Simulation summary

compound  space group  system  theory  result  observed
U3Pt3Sb4  I-43d  -  PBE  net magnetic moment μ 0.60 Bohr magnetons per atom  -
rubidium nickel tribromide (RbNiBr3)  P63/mmc  -  r2SCAN+U+rVV10  degree of spin polarisation of a current flowing in the best direction 0.0 %; largest altermagnetic splitting between spin-up and spin-down bands 0.00 eV; average AM spin splitting 0.000 eV; energy of the lowest non-altermagnetic order relative to the lowest altermagnetic order -2.7 meV per magnetic atom  -
IBr2Cl5  P1  -  rVV10  density 3.16 g/cm3  -
TiRh3Te6  P-31c  -  r2SCAN  theoretical bandgap 0.00 eV  -
RhCs3H4  I4/mmm  -  r2SCAN  density 4.84 g/cm3; E_hull (compound itself excluded from the hull) 30 meV per atom; cohesive energy (E_coh) 2.40 eV per atom  -
Mn3RbO6  Cmcm  -  r2SCAN+rVV10  E_f -2.12 eV per atom  -
CrBrCl  Pmn21  -  r2SCAN  atomic volume 25.6 Å³ per atom  -
BiSrO2I  Cmcm  -  PBE  density 6.29 g/cm3; E_hull (compound itself excluded from the hull) -115 meV per atom; cohesive energy (E_coh) 4.17 eV per atom  -
GeAs2Te4  R3m  -  vdW-DF3-opt2  atomic volume 27.9 Å³ per atom  -
SnCu3  P63/mmc  -  r2SCAN  density 9.14 g/cm3; E_hull (compound itself excluded from the hull) 26 meV per atom; cohesive energy (E_coh) 3.71 eV per atom; total density of states (TDOS) at E_F 0.25 per eV per atom  SnCu3 (phase not stated): density = 8.9 g/cm³ (298 K)
TcLaSrN4  P21  -  HSE06, on the structure from r2SCAN+rVV10, of the electrons alone, at long wavelengths  n (HSE06) 2.263; HSE06 birefringence 0.225  -
Li11Rb2Se6  R3m  -  r2SCAN  atomic volume 23.5 Å³ per atom  -
wurtzite magnesium sulfide  -  -  HSE06  theoretical bandgap 4.57 eV  -
FeCr2Se4  C2/m  -  HSE06  theoretical minimum direct band gap 1.76 eV  -
Pt2TlS3  P-3m1  -  r2SCAN+rVV10  theoretical bandgap 0.87 eV  -
manganese tellurite (MnTeO3)  R3c  -  r2SCAN+rVV10  density 5.57 g/cm3; E_hull (compound itself excluded from the hull) 235 meV per atom; cohesive energy (E_coh) 4.25 eV per atom  -
Ir2PrB2  Fddd  non-spin-polarized  PBE  G 54 GPa; Young's modulus E 148 GPa  -
Ti3As2Se  P63/mmc  -  r2SCAN  atomic volume 17.7 Å³ per atom  -
Ba2OBr2  Ibam  -  r2SCAN  atomic volume 31.8 Å³ per atom  -
Ca6La3Os  P21/m  -  r2SCAN  density 3.44 g/cm3; cohesive energy (E_coh) 3.28 eV per atom; total density of states (TDOS) at E_F 1.00 per eV per atom  -
InKCs2P2  Ibam  -  r2SCAN  net magnetic moment μ 0.00 Bohr magnetons per atom  -
TcAs  Pnma  -  r2SCAN  net magnetic moment μ 0.00 Bohr magnetons per atom  -
FeCoNaO3  Cc  ion: Na, by: vacancy  the learned potential PET-OMat (on structures that it relaxed and DFT didn't)  vacancy-mediated Na migration barrier (MLIP) 0.51 eV; MLIP migration energy for three-dimensional vacancy-mediated Na diffusion 3.11 eV  -
MnSe  P-43n  -  r2SCAN  E_f -0.73 eV per atom  MnSe (Fm-3m): formation enthalpy = -0.85 eV/atom (powder, vapour decomposition)
TlLiO2  R-3m  -  HSE06  theoretical bandgap 2.05 eV  -
elpasolite ScNaK2F6  -  -  r2SCAN+rVV10  density 2.93 g/cm3; E_hull (compound itself excluded from the hull) -27 meV per atom; cohesive energy (E_coh) 4.86 eV per atom  -
CrNiCa3O6  R-3c  -  r2SCAN  density 4.31 g/cm3; cohesive energy (E_coh) 5.44 eV per atom  -
walstromite (Ca2BaSi3O9)  -  -  r2SCAN  theoretical minimum direct band gap 5.49 eV  -
NiScC2  P4/nmm  -  PBE  density 5.13 g/cm3; E_hull (compound itself excluded from the hull) 44 meV per atom; cohesive energy (E_coh) 6.44 eV per atom; total density of states (TDOS) at E_F 0.47 per eV per atom  -
Ga6Np  P4bm  -  r2SCAN  net magnetic moment μ 0.00 Bohr magnetons per atom  -
TlLuC2O6  C2/c  -  DD-r2SCANH with spin-orbit coupling  bandgap difference (lowest direct − fundamental, DD-r2SCANH) 0.23 eV  -
beryllium carbonate (BeCO3)  P3121  start: r²SCAN  GW (G0W0@r2SCAN)  theoretical bandgap 10.01 eV  -